First-principles data

NdVSbO (P4/nmm, #129) by r²SCAN → volume 20.4 Å³ per atom
VNiSi2 (Pnnm, #58) by r²SCAN → density 5.68 g/cm³, energy above competing phases 55 meV/atom, cohesive energy 5.13 eV/atom, states at Fermi level 0.42 per eV per atom
silver gallium oxide (I-42d, #122) by r²SCAN → bulk modulus 114 GPa; vs experiment: AgGaO2 (delafossite, R-3m): bulk modulus = 172 GPa (powder, high-pressure X-ray diffraction)
CaMnBeAs2 (P3m1, #156) by r²SCAN → shear modulus 39 GPa, Young's modulus 98 GPa